First-principles data

crystal & space group & case & measured & theory & remark & result \\
\hline
ZrNbSe2Te2 & - & 2D slab & - & PBEsol & - & heat of formation -0.8 eV per atom \\
Mn6RuPtC2 & P4/mmm & - & - & SevenNet-l3i5 (machine-learned potential) & - & lowest ω_opt(Γ) (< 0 if imaginary) 76.32 1/cm \\
Zr10AlPb6Sn & P-31m & - & - & AM05 & - & density of states within about 0.4 eV of the Fermi energy 0.630 states/eV per atom \\
MgZnO2 & R3m & - & - & WC & doubtful: it includes the strain energy of another functional's geometry & heat of formation -2.0 eV per atom \\
Ag6CoO4 & P63mc & - & - & PBE+U & - & net spin moment 0.3 Bohr magnetons per atom \\
Ti3NbSi8 & C222 & - & - & PBEsol & - & volume 14 Å^3/atom \\
HgSiO3 & R32 & - & - & SevenNet-l3i5 (machine-learned potential) & - & lowest ω_opt(Γ) (< 0 if imaginary) -89.08 1/cm \\
TaNbO5 & Pm & uniaxial ε_[100] = +2%, ε⊥ = 0 & - & rev-vdW-DF2 & doubtful & mh* (harmonic average over directions) 2.045 mₑ \\
L1₂-ordered AgPt3 & - & - & - & PBE & - & K0 204 GPa \\
NaAgPdH4 & P4/nmm & - & - & SevenNet-l3i5 (machine-learned potential) & - & heat of formation 0.0 eV per atom \\
3C-gallium(III) phosphide & - & - & volume = 20.24 Å³/atom (diffraction) & MACE-MPA-0 (machine-learned potential) & - & volume 21 Å^3/atom \\
HfZn2Ge & P4/mmm & - & - & PBEsol & - & theoretical density 10.04 g cm⁻³; nearest-neighbor distance averaged over all atoms 2.763 angstrom; lattice parameter a 3.907 angstrom; c 4.140 angstrom; average Ge-site bond length (12 nearest neighbors) 2.818 angstrom \\